Compound & Space group & Case & Method & Remark & Result & observed \\
\hline
Nb-Ag compound NbAg & P4/mmm, No. 123 & - & optB88-vdW & - & calculated band-gap energy 0.00 eV & - \\
ordered HgS$_{0.5}$Se$_{0.5}$ & R$\bar{3}$m, No. 166 & - & DFT-PBE & - & elastic stiffness c13 48.27 GPa; elastic stiffness c33 87.83 GPa; elastic stiffness c44 15.58 GPa; isotropic Poisson ratio (VRH) 0.374; isotropic aggregate V$_{P}$ 3.017 km/s; transverse wave speed c$_{T}$ in a polycrystalline solid 1.351 km/s & - \\
chalcopyrite copper gallium selenide & - & -0.5% uniaxial strain along [110] & MACE-MPA-0 (machine-learned potential) & - & volume per atom 22.7 Å³ per atom & unstrained CuGaSe2 (I-42d): volume 21.76 Å³/atom (293 K, diffraction) \\
SnPbSe2 & R-3m & -1.2% biaxial strain in the (10-10) plane & PET-MAD-S 1.6 (machine-learned potential) & - & volume per atom 28.2 Å³ per atom & - \\
ZrNiAl & P-62m & on the lattice of YNiAl & DFT-PBE & - & electronic density of states near the Fermi level (within about 0.2 eV) 0.824 states/eV per atom & - \\
copper bismuth chromium oxide (Cu$_{2}$Bi$_{2}$Cr$_{2}$O$_{9}$) & P2$_{1}$/c, No. 14 & - & PBE+U & - & enthalpy of formation -1.52 eV per atom & - \\
Ca2BiTaO6 & Pmm2 & - & DFT-HSE06 & - & calculated smallest valence-to-conduction band gap at the same k-point 3.006 eV & - \\
Al3NP2 & P3m1 & +1.5% biaxial strain in the (0001) plane & SevenNet-l3i5+D3(BJ) (machine-learned potential) & without LO-TO splitting & highest optical phonon frequency at Γ 626 cm^-1 & - \\
zirconium platinum sulfide (ZrPtS$_{4}$) & P2/m, No. 10 & - & HSE03 & - & calculated smallest valence-to-conduction band gap at the same k-point 1.486 eV & - \\
Ca-Pb-Ga compound Ca$_{2}$Pb$_{3}$Ga$_{3}$ & P$\bar{4}$m2, No. 115 & - & DFT-PBEsol & - & enthalpy of formation -0.31 eV per atom & - \\
ordered CaCl$_{0.4}$Br$_{1.6}$ & P4/n, No. 85 & - & DFT-PBE & doubtful: it includes the strain energy of another functional's geometry & enthalpy of formation -2.14 eV per atom & - \\
Au-Cu compound Au$_{7}$Cu$_{3}$ & C2, No. 5 & +1.5% biaxial strain in the (100) plane & DFT-PBE & - & calculated band-gap energy 0.00 eV & - \\